First-principles data

DFT (PBEsol) gives ScRhPtPd (space group Pmmm) a theoretical band-gap energy of 0.00 eV.
hybrid DFT (HSE06) gives BaSr4 (space group R-3m) a theoretical band-gap energy of 0.00 eV.
hybrid DFT (HSE06) predicts that ordered Mg0.75Zn0.25O (space group P-6m2) has a theoretical band-gap energy of 4.13 eV.
r2SCAN+D3(BJ) gives Pt3Se4TeS (space group Cm) a theoretical band-gap energy of 0.00 eV.
DFT-LDA gives Mo4Al3Pt (space group Cmm2) a theoretical band-gap energy of 0.00 eV.
HSE12 gives V2NbSi2 (space group P4/mbm) (fixed Ti2NbSi2 cell) a theoretical band-gap energy of 0.00 eV.
HISS gives Cs2LiTlCl6 (space group Fm-3m) a theoretical band-gap energy of 3.42 eV.
DFT (PBEsol) predicts that TiAu4 (space group I4/m) (+2.4% biaxial strain in the (110) plane) has a theoretical band-gap energy of 0.00 eV.
hybrid DFT (HSE06) gives RuCuP (space group F-43m) a theoretical band-gap energy of 0.00 eV.
PBEsol+DMFT gives HfZrTiN3 (space group C2) a theoretical band-gap energy of 0.00 eV.
hybrid DFT (HSE06) predicts that InGaAl2Sb4 (space group P-4m2) (external pressure of 2 GPa) has a theoretical band-gap energy of 1.23 eV.
HISS+SOC gives cubic RbTaO3 (fixed KTaO3 cell) a theoretical band-gap energy of 4.12 eV.
r2SCAN+D3(BJ) gives ordered ZnSe0.5Te0.5 (space group P-4m2) (+1% strain applied along the [001] axis) a theoretical band-gap energy of 1.50 eV. When unstrained ZnSe0.5Te0.5 (alloy, F-43m) is measured, the band gap is 2.3 eV.
HSE06+D3(BJ) gives V2MoS5Te (space group P3m1) a theoretical band-gap energy of 0.00 eV.
DFT (PBEsol) predicts that In2AlGaB2As6 (space group P1) has a theoretical band-gap energy of 0.23 eV.
hybrid DFT (HSE06) predicts that MgCdPt2In2 (space group P-4m2) (-2% biaxial strain in the (001) plane) has a theoretical band-gap energy of 0.00 eV.
hybrid DFT (HSE06) gives BaC2 (space group C2/c) a theoretical band-gap energy of 3.25 eV.
hybrid DFT (HSE06) gives BaAlZn2Ga2 (space group P-3m1) a theoretical band-gap energy of 0.00 eV.
hybrid DFT (HSE06) gives ZrTi4VN6 (space group R3) a theoretical band-gap energy of 0.00 eV.
DFT-LDA gives Zr2SiGeO8 (space group I-4) a theoretical band-gap energy of 4.19 eV.
hybrid DFT (HSE06) gives B2 RuAl (-2.4% strain applied along the [001] axis) a theoretical band-gap energy of 0.00 eV. Experiment gives unstrained RuAl (Pm-3m) a band gap of 0 eV (metallic, no gap).
B1WC predicts that chalcopyrite ZnSiAs2 has a theoretical band-gap energy of 1.85 eV. Experiment gives ZnSiAs2 (I-42d) a band gap of 1.7 eV.
vdW-DF3-opt1 gives AuRhF4 (space group Cmmm) a theoretical band-gap energy of 0.00 eV.
hybrid DFT (HSE06) gives TiO2 (space group Pna21) a theoretical band-gap energy of 5.00 eV. In the lab, TiO2 (anatase, I41/amd) shows a band gap of 3.14 eV (powder, single-beam photoacoustic spectroscopy).